Calculated properties

Calculations on Sc₅Au₄Zn in #123 with r2SCAN yield a states at Fermi level with spin-orbit coupling of 0.62 per eV per atom.

With r2SCAN, we obtain for PbHgF₄ in #140 a hole mass (in the ab plane) of 4.3 m_e and a hole mass (along c) of 2.7 m_e.

Calculations on β-cobalt tetraborate with r2SCAN+U yield a mean spins with what they induce (Co) of 3 μB.

With r2SCAN, we obtain for Mn₅SiC in #63 a volume of 11.2 Å³ per atom. As measured, Mn5SiC (Cmc21) has a volume of 11.16 Å³/atom (diffraction).

Calculations on ZrIr2 in I41/amd with r2SCAN yield a unscreened plasma energy of free electrons of 4.87 eV, a least unscreened plasma energy over polarisations of 2.82 eV, a lowest plasmon of 13.91 eV, a sunlight absorbed by an opaque piece of 42 %, a daylight through a 10 nm film of 16 % and a width of hyperbolic range of 0.00 eV.

With r2SCAN+rVV10 shifted to the HSE06 gap, we obtain for NaCa₂AcS₄ in #10 a refractive index at 589 nm (at 35° from a) of 2.23, a refractive index at 589 nm (along b) of 2.25 and a refractive index at 589 nm (at 16° from c) of 2.28.

Calculations on Ba2Ag4Ga3Sn in P-4m2 with r2SCAN yield a states at the Fermi level per eV per atom of its element (Ba 5d) of 0.73, a states at the Fermi level per eV per atom of its element (Ag 4d) of 0.081, a states at the Fermi level per eV per atom of its element (Ga 4s) of 0.061, a states at the Fermi level per eV per atom of its element (Ga 4p) of 0.95, a states at the Fermi level per eV per atom of its element (Sn 5s) of 0.045 and a states at the Fermi level per eV per atom of its element (Sn 5p) of 0.50.

With r2SCAN+rVV10 shifted to the HSE06 gap, we obtain for Na₃AcSb₂Se₆ in #12 a refractive index at long wavelengths of 2.97, an electronic permittivity of 8.83, a refractive index at 589 nm of 3.53, a birefringence at long wavelengths of 0.222, a birefringence at 589 nm of 0.386 and an onset of direct absorption at 1 per μm of 2.40 eV.

With r2SCAN, we obtain for Ti₂NbSe₄ in #12 a plasma frequency of 1.84 eV, a rms Fermi velocity of 2.65 ×10⁵ m/s, a resistivity times mean free path of 41.7 ×10⁻¹⁶ Ω m², a lowest plasma frequency of 1.11 eV, a highest plasma frequency of 2.30 eV and a resistivity times mean free path along best axis of 27.8 ×10⁻¹⁶ Ω m².

Calculations on Ca₂NiPdSn₄ in #38 with r2SCAN yield a unscreened plasma energy of free electrons of 4.62 eV, a least unscreened plasma energy over polarisations of 4.45 eV, a lowest plasmon of 13.14 eV, a sunlight absorbed by an opaque piece of 44 %, a daylight through a 10 nm film of 27 % and a width of hyperbolic range of 0.00 eV.

With r2SCAN+U, we obtain for Rb2CdMnF6 in Fm-3m a net magnetic moment of 0.00 μB per atom.

With r2SCAN, we obtain for BaCa2Cu in Cmcm a permittivity at 633 nm (ε1) of -7.8 and a permittivity at 633 nm (ε2) of 7.6.

Calculations on CdTcO₄Cl in #12 with r2SCAN yield a mean Bader basin volume (Cd) of 15.3 Å³, a mean Bader basin volume (Tc) of 11.5 Å³, a mean Bader basin volume (O) of 17.9 Å³ and a mean Bader basin volume (Cl) of 33.8 Å³.

With r2SCAN, we obtain for Sr₂Zn₅Si₃ in #99 a bulk modulus of 70 GPa.

With r2SCAN, we obtain for Sc3AlO6 in Cmc21 a mean electron effective mass of 3.40 electron masses.

Calculations on ThH₂Se in #59 with r2SCAN yield a field gradient Vzz (Th) of 22.9 ×10²¹ V/m², a field gradient's asymmetry (Th) of 0.56, a quadrupole coupling size (Th) of 1723 MHz, a highest NQR line (Th) of 490 MHz, a field gradient Vzz (H) of -0.52 ×10²¹ V/m² and a field gradient's asymmetry (H) of 0.06.